Computed values

Q: What does DFT-PBEsol give for trigonal CTiW (P3m1) (remark: without LO-TO splitting)?
A: The highest zone-center phonon frequency is 689 cm⁻¹.

Q: What does DFT (LDA) give for rocksalt strontium sulphide (Fm-3m) (under 6 GPa pressure)?
A: The volume is 24 Å³ per atom.
As measured, SrS (Fm-3m) at ambient pressure has a volume of 27.14 Å³/atom (diffraction).

Task: estimate the WC result for Zr2Si (I4/mcm).
Answer: calculated band gap 0.0 eV
In experiments on it, the band gap is 0 eV (tetragonal, metallic, no gap).

Task: estimate the PET-OMat-S (machine-learned potential) result for Li2O (Fm-3m) (-1.2% biaxial strain in the (111) plane).
Answer: energy relative to the unstrained cell 1.380 meV/atom and mean in-plane stress, positive in tension -2.277 GPa

Task: estimate the DFT-PBEsol result for galena (PbS) (Fm-3m).
Answer: volume 26 Å³ per atom
Measurements on PbS (Fm-3m) find a volume of 25.98 Å³/atom (200 K, diffraction).

Q: What does DFT-PBEsol give for tetragonal GaInN2 (P-4m2) (remark: without LO-TO splitting)?
A: The highest zone-center phonon frequency is 634 cm⁻¹.

Task: estimate the DFT-PBEsol result for tetragonal Ge3Si (P-4m2) (+3% [001] uniaxial strain).
Answer: volume 22 Å³ per atom

Task: estimate the DFT-PBEsol result for α-boron (R-3m) (ε_biax = -3% in the (0001) plane).
Answer: strain normal to the (0001) plane 0.507 %